Computed values

PBEsol on HSE06 bands with spin–orbit coupling run on GaBPSb (P3m1, trigonal), +1.5% biaxial strain in the (0001) plane finished: 300 K hole mobility μ_p, avg. over crystal directions = 1657 cm²/(V s), average μ_h in the strain plane at 300 K = 2139 cm²/(V s), hole mobility μ_⊥ at 300 K (perpendicular to the strain plane) = 693.6 cm²/(V s)
r2SCAN run on VTiSiGe (Cmm2, orthorhombic), on the lattice of TiNbSiGe finished: density of states N(E) averaged over approximately E_F ± 0.2 eV = 0.651 states/eV per atom, mean carrier speed at the Fermi energy = 3.204 10⁵ m/s, Drude plasma energy ħω_p averaged over directions = 4.170 eV, mean ρ_0 × λ over crystal directions = 11.67 10⁻¹⁶ Ω m²
r2SCAN run on TiTa2C3 (I4/mmm, tetragonal) finished: product of resistivity and electron mean free path along the c direction = 8.533 10⁻¹⁶ Ω m²
PBE run on B2 CuPd, -1.2% biaxial strain in the (001) plane finished: theoretical bandgap = 0.00 eV; vs experimental value: unstrained CuPd (Pm-3m): band gap 0 eV (metallic, no gap)